DFT results

LuScGa2O6 (P-3m1)
functional: PBEsol
E_f: -2.85 eV/atom

NiCu (C2/m)
functional: r2SCAN+rVV10
remark: doubtful: it includes the strain energy of another functional's geometry
E_f: 0.07 eV/atom

Zn2Cd2Se2STe (Pmm2)
functional: WC
remark: doubtful: it includes the strain energy of another functional's geometry
E_f: -0.52 eV/atom

AgAl (P-3m1)
functional: PET-OMat-S (machine-learned potential)
E_f: -0.04 eV/atom

ordered InSb3Se3Te0.5S2.5, 2D sheet
functional: LAK
remark: doubtful: it includes the strain energy of another functional's geometry
E_f: -0.26 eV/atom

2H-TaS2 (P63/mmc)
functional: PBE+D3(BJ)
E_f: -1.16 eV/atom
measured: formation enthalpy = -354 kJ/mol (powder, Kubaschewski's thermochemical tables)

Ga2ScAlO6 (Cm)
functional: SevenNet-l3i5 (machine-learned potential)
E_f: -2.54 eV/atom

ordered Sr0.5Ca0.5Cd2Sb2 (P-3m1)
functional: PBEsol
E_f: -0.48 eV/atom

NbWS4 (Cm), 2D sheet, 1 layer
functional: r2SCAN+rVV10+SOC
remark: doubtful: it includes the strain energy of another functional's geometry
E_f: -1.05 eV/atom

chalcopyrite zinc germanium arsenide
functional: LDA
E_f: -0.13 eV/atom
measured: formation enthalpy = -73.2 kJ/mol

Zr2GeSi3N8 (Pm)
functional: MACE-MPA-0 (machine-learned potential)
E_f: -0.85 eV/atom

sodium iron arsenide (P4/nmm)
functional: PBEsol
remark: doubtful: it includes the strain energy of another functional's geometry
E_f: -0.24 eV/atom

CaLiAs (P-62m)
functional: PBE
E_f: -1.06 eV/atom

Sb2SSeTe (Pm), sheet, 1 layer
functional: PBE+D3(BJ)
E_f: -0.15 eV/atom

In3P2Sb (Imm2)
functional: PBE+D4
E_f: -0.13 eV/atom

RuNiGaAl (P4mm)
functional: PBE
remark: doubtful: it includes the strain energy of another functional's geometry
E_f: -0.52 eV/atom

GeBi2Se4 (R3m)
functional: r2SCAN
remark: doubtful: it includes the strain energy of another functional's geometry
E_f: -0.33 eV/atom

K2Pb2Si2O7 (P-3)
functional: PBEsol
remark: doubtful: it includes the strain energy of another functional's geometry
E_f: -2.20 eV/atom

ordered Cs0.5Rb0.5NaBeF4 (P3)
functional: PET-MAD-S 1.6 (machine-learned potential)
E_f: -3.27 eV/atom

SnPtS2Se2 (Pm)
functional: PET-MAD-S 1.6+D3(BJ) (machine-learned potential)
E_f: -0.50 eV/atom

9R-zinc(II) sulfide
functional: LDA
E_f: -0.90 eV/atom
measured: ZnS (phase not stated): formation enthalpy = -206 kJ/mol, or -1.068 eV/atom (298 K)

ordered PtGe0.125Si0.875 (Pm)
functional: SCAN
remark: doubtful: it includes the strain energy of another functional's geometry
E_f: -0.79 eV/atom

LiCu3 (I4/mmm)
functional: PBE
E_f: -0.04 eV/atom

Cd2HgSTe2 (Imm2)
functional: PET-MAD-S 1.6+D3(BJ) (machine-learned potential)
E_f: -0.46 eV/atom

Ga6PN5 (Cm)
functional: r2SCAN
remark: doubtful: it includes the strain energy of another functional's geometry
E_f: -0.45 eV/atom

In2GaAlAsN3 (Pm)
functional: LDA
E_f: -0.47 eV/atom

RuCoAl2 (P4/mmm)
functional: MACE-MPA-0 (machine-learned potential)
E_f: -0.63 eV/atom

In3AlGa2P2As4 (C222)
functional: WC
remark: doubtful: it includes the strain energy of another functional's geometry
E_f: -0.27 eV/atom

SbVSe4 (Imma)
functional: SevenNet-l3i5 (machine-learned potential)
E_f: -0.39 eV/atom

Ca2Mg4AsN3 (Cm)
functional: PBE
E_f: -0.68 eV/atom

Lu3AlO6 (R-3)
functional: r2SCAN
E_f: -3.71 eV/atom

Bi2Sb2STe5 (Pm)
functional: PET-OMAD-S+D3(BJ) (machine-learned potential)
E_f: -0.20 eV/atom